orthorhombic Rb2CoO3 [Cmcm, no. 63] / DFT-r2SCAN / volume per atom: 19.8 Å^3/atom
1T-LiTiSe2 [P-3m1, no. 164] / r2SCAN+rVV10 / volume per atom: 18.5 Å^3/atom
monoclinic Mg2Ga2O5 [Cm, no. 8] / DFT-r2SCAN / volume per atom: 10.1 Å^3/atom
monoclinic Pd3S4Br2 [C2/m, no. 12] / optB86b-vdW / volume per atom: 21.2 Å^3/atom
monoclinic Na2Si3O7 [C2/c, no. 15] / DFT-r2SCAN / volume per atom: 10.1 Å^3/atom
hexagonal Zr5Sb4 [P63/mcm, no. 193] / DFT-PBEsol / volume per atom: 21.5 Å^3/atom
tetragonal CuFe2O2F4 [P42/mnm, no. 136] / DFT-r2SCAN / volume per atom: 10.9 Å^3/atom
Cr2S2Cl [Pnma] / DFT-r2SCAN / volume per atom: 19.1 Å^3/atom
rhombohedral CoMnSe2 [R3m, no. 160] / DFT-r2SCAN / volume per atom: 23.0 Å^3/atom
tetragonal Sr4Ni2Ti2O11 [I4/mmm, no. 139] / DFT-r2SCAN / volume per atom: 11.9 Å^3/atom
KTcAuH9 [Imm2] / DFT-r2SCAN / volume per atom: 12.1 Å^3/atom
Li2Eu2Te3 [R-3m] / DFT-PBE / volume per atom: 30.0 Å^3/atom
Ba3Fe4MoO12 [R3] / r2SCAN+U / volume per atom: 12.5 Å^3/atom
BaYCuFeO5 [P4mm] / DFT-r2SCAN / volume per atom: 12.8 Å^3/atom
cubic FeVO4 [F-43m, no. 216] / DFT-PBE / volume per atom: 23.2 Å^3/atom; vs experiment: FeVO4 (Cmcm): volume 11.86 Å³/atom (diffraction)
cubic Hf2ReIr [Fm-3m, no. 225] / DFT-r2SCAN / volume per atom: 17.3 Å^3/atom
orthorhombic NaMnCl3 [Pnma, no. 62] / r2SCAN+U / volume per atom: 22.1 Å^3/atom; vs experiment: NaMnCl3 (R-3): volume 23.36 Å³/atom (diffraction)
cubic La2MnH6 [Fm-3m, no. 225] / DFT-r2SCAN / volume per atom: 11.1 Å^3/atom
orthorhombic Sr2Ru3RhSi4 [C222, no. 21] / DFT-r2SCAN / volume per atom: 18.2 Å^3/atom
hexagonal MgAl6P6Te [P63, no. 173] / DFT-r2SCAN / volume per atom: 22.1 Å^3/atom
monoclinic TlCdICl2 [C2/c, no. 15] / r2SCAN+rVV10 / volume per atom: 29.7 Å^3/atom
cubic Nb4Rh3B3 [Pm-3m, no. 221] / DFT-r2SCAN / volume per atom: 13.9 Å^3/atom
tetragonal LiAcSiO4 [I-4, no. 82] / DFT-HSE06 / volume per atom: 13.2 Å^3/atom
monoclinic LiSrBO3 [C2/m, no. 12] / DFT-HSE06 / volume per atom: 11.0 Å^3/atom; vs experiment: LiSrBO3 (P21/c): volume 11.64 Å³/atom (diffraction)
C15b LuMgNi4 / DFT-PBEsol / volume per atom: 13.4 Å^3/atom
LiTl3Mo2O8 [P63mc] / DFT-r2SCAN / volume per atom: 17.6 Å^3/atom; vs experiment: volume 17.64 Å³/atom (298 K, diffraction)
stannite Cu2ZnGeS4 / r2SCAN+rVV10 / volume per atom: 18.3 Å^3/atom
cubic NaBrO3 [P213, no. 198] / DFT-r2SCAN / volume per atom: 14.8 Å^3/atom; vs experiment: volume 15.09 Å³/atom (diffraction)
orthorhombic CsNa2I3 [Immm, no. 71] / r2SCAN+rVV10 / volume per atom: 41.5 Å^3/atom
orthorhombic Mg3MnTe4 [Amm2, no. 38] / r2SCAN+rVV10 / volume per atom: 34.1 Å^3/atom
orthorhombic WCuB [Cmcm, no. 63] / DFT-PBE / volume per atom: 11.1 Å^3/atom
monoclinic BePO3F [C2/m, no. 12] / r2SCAN+rVV10 / volume per atom: 11.5 Å^3/atom